Computed values

Compound; Symmetry; Functional; Average electron effective mass [mₑ]; lab value
InFeAg2O4; P-3m1, No. 164; r2SCAN+U; 0.42; -
V2Co2BaO8; I41/acd, No. 142; r2SCAN+U; 7.60; -
CsRbGeCl4; I4mm; r2SCAN+rVV10; 0.34; -
ThRb2S3; C2/m, No. 12; r2SCAN+rVV10; 0.99; -
PbAs2O6; P-31m; r²SCAN; 0.39; -
PuAgNaS3; P21/m, No. 11; r²SCAN; 6.30; -
ZrAg2F6; P42/mnm, No. 136; r²SCAN; 0.63; -
MnMg2BaH8; P42/mmc, No. 131; r²SCAN; 2.30; -
C26H32Cd2N6O12; P-1, No. 2; r2SCAN+rVV10; 11.00; -
Ti3PdSr4O12; P-1, No. 2; r²SCAN; 0.39; -
LiPtF5; C2/c; r²SCAN; 1.70; -
SnYCsCl6; P312, No. 149; r2SCAN+rVV10; 2.50; -
Rb3Ca2Cl2F5; I4/mmm; r²SCAN; 0.49; -
wurtzite ZnSe; P63mc, No. 186; r²SCAN; 0.14; ZnSe (F-43m): electron mass 0.13 m_e
UAu2K2Se4; C2/m, No. 12; r2SCAN+rVV10; 2.10; -
NH4HCO2; Pc; r2SCAN+rVV10; 2.00; -
C5H3AgO3; P21/c, No. 14; r2SCAN+rVV10; 3.40; -
MnBr2·4H2O; P21/c, No. 14; r2SCAN+U+rVV10; 0.38; -
CsPbI2Br; I4/mcm; r2SCAN+rVV10; 0.28; -
NbCuLi2S4; Pmn21, No. 31; r²SCAN; 2.10; -
In2PrRbBr6; R3, No. 146; r2SCAN+rVV10; 2.10; -
Na2FrP; Pmmn, No. 59; r2SCAN+rVV10; 0.14; -
ZnSr3O4; Cmmm, No. 65; r²SCAN; 0.35; -
Pa2O5; C2/c, No. 15; r²SCAN; 3.00; -